| Formula | Symmetry | System | Functional | Remark | Result | experimental value |
|---|---|---|---|---|---|---|
| La2NiAl4Ge2 | I4/mmm | - | GGA-PBEsol | - | volume 19.7 Å³/atom | - |
| Sb4SeTe5 | Imm2 | at 4.5 GPa | r2SCAN meta-GGA | - | D(E) averaged from about 0.2 eV below to about 0.2 eV above EF 0.593 states/eV per atom | - |
| Ba2Cu2PSbF2 | P4mm | - | LAK | - | D(E) averaged from about 0.2 eV below to about 0.2 eV above EF 0.332 states/eV per atom | - |
| Cu3AsS3Se | Ama2 | - | vdW-DF2 | - | D(E) averaged from about 0.4 eV below to about 0.4 eV above EF 0.266 states/eV per atom | - |
| Pb2MgSe3 | Immm | - | GGA-PBEsol | - | ΔEf -0.74 eV atom⁻¹ | - |
| PtMoSe4 | C2/m | - | rev-vdW-DF2 | - | frequency of the lowest Γ-point optical mode (negative values denote imaginary frequencies) -59.78 cm-1 | - |
| Fe2Co | Cmcm | - | HSE06 hybrid DFT | - | magnetic moment per atom 2.47 Bohr magnetons per atom | - |
| BaPt2P | I41/amd | +1.5% equibiaxial strain in (110) | MGGAC | - | D(E) averaged from about 0.2 eV below to about 0.2 eV above EF 0.259 states/eV per atom | - |
| PtNiAl2 | Fm-3m | - | DFT-LDA | - | ΔEf -0.83 eV atom⁻¹ | - |
| NbAs | I41md | - | r2SCAN meta-GGA | - | D_calc 7.933 g cm⁻³; mean nearest-neighbor separation 2.623 Å; lattice constant a 3.457 Å; c-axis length 11.76 Å; mean Nb-site bond distance (CN = 6) 2.627 Å | density 7.93 g/cm³ (tetragonal), a = 3.453, c = 11.672 Å |
| MnCo6 | C2/m | - | HSE06 hybrid DFT | - | calculated Eg 0.00 eV | - |
| CdHgV2O6 | P1 | - | GGA-PBEsol | - | volume 18.1 Å³/atom | - |
| TiPtNiHg | I-4m2 | - | HSE06 hybrid DFT | doubtful: it includes the strain energy of another functional's geometry | ΔEf -0.42 eV atom⁻¹ | - |
| MgCo2Sn | P4/mmm | - | N12-SX | - | D(E) averaged from about 0.2 eV below to about 0.2 eV above EF 0.159 states/eV per atom; average Fermi velocity 9.539 10⁵ m/s | - |
| VTeSe | P-3m1 | cell parameters taken from SnTeSe | DFT-LDA | - | D(E) averaged from about 0.4 eV below to about 0.4 eV above EF 1.161 states/eV per atom; spin polarisation near the Fermi level 68.17 %; largest local spin magnetic moment μ_spin 1.761 μ_B | - |
| Ba4Al6O12S | I-43m | - | HSE06 hybrid DFT | - | calculated lowest direct band-gap energy E_dir 4.272 eV | - |